Task: estimate the SCAN result for dolerophanite (copper(II) oxysulfate).
Answer: volume 11.8 Å³/atom
When it is measured, the volume is 11.94 Å³/atom (diffraction).

Q: What does RPBE give for kyawthuite (BiSbO4) (C2/c) (remark: without LO-TO splitting)?
A: The highest zone-center phonon is 691 cm-1.
As measured, BiSbO4 (C2/c) has a highest zone-centre phonon of 783 cm⁻¹ (powder, Raman).

Task: estimate the RPA result for CoP3 (Im-3) (on the r2SCAN structure).
Answer: bulk modulus 149 GPa
Experiment gives it a bulk modulus of 152 GPa (skutterudite).

Task: estimate the revPBE+D3 result for MgFe2O4 (Imma) (remark: D3 may have made this false).
Answer: spin moment of Fe 3.48 μB
Experimentally, MgFe2O4 (spinel, Fd-3m) has an ordered moment of 3.89 μB (for Fe, Fe3+ on tetrahedral A site, 14 mol% Mg on A sites, neutron diffraction).